defect chalcopyrite CdIn2Te4; DFT-PBE; volume: 37.2 A^3/atom; vs experiment: volume 34.10 Å³/atom (diffraction)
In2Ga2As3Sb [R3m], -0.75% uniaxial strain along [0001]; GFN1-xTB (tight binding); volume: 26.5 A^3/atom
romarchite (SnO); r²SCAN+rVV10; volume: 17.0 A^3/atom; vs experiment: volume 17.46 Å³/atom (diffraction)
trigonal ScGaN2 [No. 156]; DFT-PBEsol; volume: 12.9 A^3/atom
La2MoSbTe2 [P-4m2]; MACE-MPA-0 (machine-learned potential); volume: 30.1 A^3/atom
cubic K2AgCoF6 [No. 225]; PET-OMat-S (machine-learned potential); volume: 15.4 A^3/atom
trigonal InGaSb2 [No. 156]; MS2; volume: 31.4 A^3/atom
trigonal InAlN2 [No. 156], under uniaxial strain of +1.5% in the [0001] direction; PET-MAD-S 1.6 (machine-learned potential); volume: 13.0 A^3/atom
trigonal Se [No. 152], under biaxial strain of -0.75% in the (0001) plane; r²SCAN+D3(BJ) (remark: doubtful: it relaxed to a cell whose proportions differ from the given one's by over 8%); volume: 26.6 A^3/atom; vs experiment: unstrained Se (P3121): volume 27.26 Å³/atom (diffraction)
EuB2ZrO6 [R-3c]; PBE+U; volume: 12.6 A^3/atom
MgPb [P63/mmc]; DFT-r2SCAN; volume: 27.8 A^3/atom
trigonal MoSSe [No. 156]; GFN1-xTB (tight binding) (remark: doubtful: it relaxed to a cell whose proportions differ from the given one's by over 8%); volume: 19.0 A^3/atom
In5P3As2 [Cm], +2.4% uniaxial strain along [010]; DFT-PBEsol; volume: 26.8 A^3/atom
orthorhombic TaNbN2 [No. 25], Pmm2 configuration, 17% heteroatomic pairs; DFT-PBE; volume: 10.9 A^3/atom
monoclinic IrCu3Al8 [No. 5]; DFT-PBE; volume: 15.2 A^3/atom
Li2FeNi3O8 [R-3m], +0.75% biaxial strain in the (0001) plane; DFT (LDA); volume: 8.9 A^3/atom